DFT results

* In4Se3 (space group Pnnm): DFT-HSE06 calculated E$_{g}$ (direct) 0.82 eV, calculated fundamental gap including spin–orbit effects 0.80 eV, density 5.72 g/cc, E$_{hull}$ (compound itself excluded from the hull) 32 meV atom⁻¹ [measured: band gap 0.65 eV (approximate), band gap 0.62 eV (optical measurement)]
* CaLa2Bi2 (space group I4/mmm): DFT-r2SCAN mean atomic volume 35.2 Å^3/atom
* Y2NiMnO6 (space group P21/c): Boltzmann equation in r2SCAN+U relative coherence contribution to the lattice thermal conductivity at 300 K (r2SCAN+U) 5.61 %, mode-averaged phonon linewidth normalized by frequency at 300 K in r2SCAN with a Hubbard U correction 1.6 %
* monoclinic O$_{8}$SnTi$_{3}$ (space group No. 3): DFT-r2SCAN calculated Kane energy E$_{P}$ of the lowest direct interband transition 0.00 eV
* Mg4Te3S (space group Pmm2): DD-r2SCANH with spin-orbit coupling calculated band gap E$_{g}$ 3.29 eV
* triclinic gadolinium bromotungstate (space group No. 2): r2SCAN+U (remark: the magnetic order is undecided) net spin moment 0.00 μB per atom
* inverse spinel magnesium indium oxide (space group No. 74): perturbation theory (r2SCAN) ε$_{∞}$ (AMSET input) 4.0
* monoclinic Ge$_{2}$MnO$_{6}$Sr (space group No. 15): Boltzmann equation in r2SCAN+U (remark: without scattering by spins) r2SCAN+U Boltzmann-transport phonon thermal conductivity anisotropy factor (highest/lowest direction) at T = 300 K 1.35, smallest principal value of the lattice thermal conductivity tensor at 300 K from the Boltzmann transport equation with r²SCAN+U 3.86 W/(m·K), average κ$_{lat}$ (r2SCAN+U, 300 K) 4.55 W/(m·K)
* orthorhombic BBeMo$_{2}$(0 1 1) (space group No. 38): DFT-r2SCAN surface formation energy 3.62 J m⁻²
* PrLuO3 (space group Pnma): the Bethe-Salpeter equation for an X-ray absorption spectrum (on r2SCAN's bands) (remark: at one of O's 2 sites) σ$_{abs}$ at the first O K-edge XAS peak (BSE) 2.65 Mb
* monoclinic Ag$_{2}$GeHgS$_{3}$Se (space group No. 8): r2SCAN+rVV10 density 5.90 g/cc, E$_{hull}$ (compound itself excluded from the hull) 22 meV atom⁻¹, atomisation energy per atom 3.15 eV per atom
* CdZn4Te5 (space group I-4), temperature: 600, bands: hse06, carriers: electrons, doping: 19: r2SCAN's bands fitted to HSE06's (with spin-orbit coupling) electronic band gap used (HSE06 hybrid functional, spin-orbit effects included) 1.69 eV
* Tl2Te3 (space group Cc): DFT-r2SCAN density 7.18 g/cc, E$_{hull}$ (compound itself excluded from the hull) 32 meV atom⁻¹, atomisation energy per atom 2.40 eV per atom [measured: density 7.988 g/cm³ (monoclinic, X-ray density, X-ray diffraction)]
* rhombohedral AgO$_{6}$TaW(01$\bar{1}$5) (space group No. 146): r2SCAN+rVV10 (remark: may be polar) surface formation energy 1.15 J m⁻²
* GeSi2O6 (space group C2): DFT-r2SCAN static dielectric constant ε$_{0}$ 4.9
* SnGeO4 (space group Cmmm): r2SCAN+rVV10 formation enthalpy -1.88 eV per atom
* tetragonal BiIn$_{2}$Mg (space group No. 123): r2SCAN+rVV10 mean atomic volume 26.2 Å^3/atom
* sekaninaite (Al$_{4}$Fe$_{2}$O$_{18}$Si$_{5}$): r2SCAN+U (remark: the magnetic order is undecided) net spin moment 0.00 μB per atom
* rhombohedral Co$_{12}$Mn$_{5}$Y$_{2}$ (space group No. 166): r2SCAN, from the optical spectrum intraband plasma energy ħω_p 2.95 eV
* hexagonal InLa$_{2}$(10$\bar{1}$2) (space group No. 194): DFT-PBEsol electron work function 3.26 eV
* LaMg3Ga2 (space group P6/mmm), (21-32) surface: DFT-r2SCAN surface formation energy 0.89 J m⁻²
* Ca5Al2As6 (space group Pbam), (110) surface, another cut: r2SCAN+rVV10 (remark: may be polar) surface formation energy 0.94 J m⁻²
* alpha-bismuth oxide, temperature: 300, grain: 20: Boltzmann equation in PET-MAD, on a structure that the potential relaxed and DFT didn't relative coherence contribution to the lattice thermal conductivity at 300 K (BTE, machine-learned potential) 22.75 %, relative contribution of four-phonon processes to the scattering of heat-carrying modes at 300 K, from the Boltzmann transport equation with a machine-learned potential 9.2 %, thermal-conductivity-weighted median phonon mean free path at 300 K from the BTE with a machine-learning interatomic potential 13.3 nm, κ$_{lat}$ (a axis, 300 K, MLIP-BTE) 1.86 W/(m·K), lattice contribution to the thermal conductivity along b at 300 K (Boltzmann transport, ML interatomic potential) 1.40 W/(m·K), κ$_{L}$ along c at 300 K (MLIP-BTE) 1.87 W/(m·K)
* orthorhombic gadolinium chromite: DFT-r2SCAN integrated molar absorption coefficient of the strongest IR line 725 km/mol per formula unit, ΣI_IR/V (all modes) 83.39 km/mol per Å³, strongest IR peak intensity normalized to the sum of all IR intensities 16 %, maximum zone-center phonon frequency without the nonanalytic correction 704 cm⁻¹